crystal; symmetry; case; experimental value; method; remark; result
Heusler LiAg2In; -; -; a = 6.57 Å (diffraction); DFT (r2SCAN); -; lattice constant a 6.570 Å
ScAg; -; slab cut parallel to the (110) plane, thickness ≈ 10 Å, Mg substituted for the outermost Sc; -; DFT-PBEsol; -; "mean distance to the nearest neighbour 2.856 Å; height between the outermost atoms 7.038 Å; distance from a replaced site to the nearest atom of the rest of the film 2.914 Å"
SnSi5GeC5; Cm, #8; -; -; PET-OMat-S (machine-learned potential); -; "longitudinal speed of sound in a polycrystal 8.565 km/s; transverse speed of sound in a polycrystal 5.221 km/s; elastic Debye temperature 732.5 K"
ZrSiTe; P4/nmm, #129; nanosheet, 2 layers thick; -; DFT (LDA); -; cleavage energy 0.43 J/m2
LiFeSSe; P3m1, #156; -; -; DFT (LDA); -; lowest optical phonon at the zone centre (negative if imaginary) 83.82 cm⁻¹
Si4Ge3Sn; P3m1; -; -; DFT-PBE; -; volume 23.4 Å³/atom
Pb3CdTe4; R-3m; (11-20) surface, 9.0 Å film; -; DFT-PBEsol; -; "mean distance to the nearest neighbour 2.956 Å; distance between the film's outermost nuclei 7.426 Å; shortest distance between two atoms 2.810 Å"
CdSn5S6; Pm; neutral Cd-on-Sn antisite (site 3 of 5), 24-atom cell; -; HSE06@PBE; -; "calculated widest gap near the Fermi level 1.094 eV; calculated gap between filled and empty levels 1.094 eV"
Lu; P63/mmc; (11-20) surface, 10.5 Å film; -; DFT-PBEsol; doubtful: it includes the strain energy of another functional's geometry; surface energy 1.26 J/m2
InGaSSe; R3m, #160; nanosheet, 2 layers thick; -; PBE+D3(BJ); -; "mean distance to the nearest neighbour 2.513 Å; height between the outermost atoms 13.07 Å; mean spacing of the layers 8.030 Å"
(11-20) Tl3Cl2I surface; P-6m2, #187; d_slab = 4.6 Å; -; PBE0@PBE; -; calculated band gap 4.34 eV
(100) Cr3B4 surface; Immm, #71; d_slab = 4.4 Å; Cr3B4 (Immm): work function = 3.14 eV (298 K); DFT (LDA); doubtful; work function 4.72 eV
(11-20) GaAlN2 surface; P3m1, #156; d_slab = 9.4 Å; -; DFT-PBEsol; -; calculated smallest direct gap 2.330 eV
ScSb3STe5; -; nanosheet; -; DFT-PBE; doubtful; ionization energy 4.64 eV
cubic spinel ZnIn2O4; -; neutral In vacancy defect (Vac_In), 28-atom host supercell; -; DFT-PBEsol; -; "mean outward shift of the defect site's first shell of neighbours 0.176 Å; largest shift of a host atom 0.202 Å"
Nb2Br3Cl5; P1; -; -; HSE06+D3(BJ)-ATM; doubtful: it includes the strain energy of another functional's geometry; energy of mixing from NbCl4 and NbBr4 in the C2/m structure 16.46 meV/atom
W2MoSi6; C222, #21; Ta atom occupying a Mo lattice site (Ta_Mo), substitution level 1/4; -; DFT (LDA); -; "lattice constant a 4.578 Å; lattice constant b 7.924 Å; lattice constant c 6.533 Å; mean distance from the doped site to its 10 nearest neighbours 2.615 Å; change in volume per atom 0.615 %"
CuPt-ordered In2AsSb; -; Se atom occupying a Sb lattice site (Se_Sb), substitution level 1/7; -; MACE-MPA-0 (machine-learned potential); -; substitution energy -0.66 eV
(11-20) Sn4C3Ge surface; R3m, #160; d_slab = 3.8 Å; -; DFT-PBE; -; "mean distance to the nearest neighbour 2.162 Å; distance between the film's outermost nuclei 3.536 Å; shortest distance between two atoms 2.075 Å"
demicheleite-(I) (BiSI); Pnma; Te substituting for I, 1 in 8; -; rev-vdW-DF2; -; substitution energy 1.87 eV
Cs2LiCl3; P21/m, #11; Te atom occupying a Cl lattice site (Te_Cl) (7-fold site), substitution level 1/12; -; DFT (LDA); doubtful: it includes the strain energy of another functional's geometry; substitution energy 4.15 eV
Hf2ZrTi2N5; I4/mmm, #139; -; -; DFT-PBE; -; "lattice constant a 3.152 Å; lattice constant c 22.25 Å"
CuAgInSn; P3m1; (11-20) surface, 6.4 Å film; -; revPBE; doubtful: it includes the strain energy of another functional's geometry; surface energy 0.44 J/m2
Ge5Si3; P3m1, #156; P atom occupying a Si lattice site (P_Si) (site 3 of 3), substitution level 1/12; -; DFT-PBEsol; doubtful; "net spin moment of the cell 0.225 μB; largest spin moment on one atom 0.016 μB"
zabuyelite (Li2CO3); -; (001)-oriented surface, d_slab = 5.6 Å; bulk Li2CO3 (C2/c): optical gap = 7.5 eV (roughly, between 7.1 and 7.6 eV by the onset's assumed shape, at 295 K, by reflection electron energy loss spectroscopy); DFT-PBEsol; -; calculated smallest direct gap 5.142 eV
RuNiGe4; R-3m, #166; neutral Ni vacancy defect (Vac_Ni), 24-atom supercell, elemental reference states; -; PET-OMat-S (machine-learned potential); -; defect formation energy 1.20 eV
ZrGeSi4N8; Pm, #6; -; -; DFT-PBEsol; -; mean electron mass 0.73 m_e
(111) L12 TiPt3 surface; -; d_slab = 6.8 Å; -; optB88-vdW; -; density of states within about 0.2 eV of the Fermi level 0.707 states/eV per atom
VTaC2; P4/mmm, #123; -; -; DFT-PBEsol; -; energy of formation -0.54 eV/atom
HfTiZr2O8; I-42m, #121; -; -; DFT (r2SCAN); -; "lattice constant a 5.034 Å; lattice constant c 10.43 Å"
TlInBi2F8; Cm; -; -; DFT-PBE; doubtful; hole mass (harmonic mean over directions) 1.732 m_e
As2Se3; -; nanosheet; -; HSE06@PBE; -; electron affinity 3.48 eV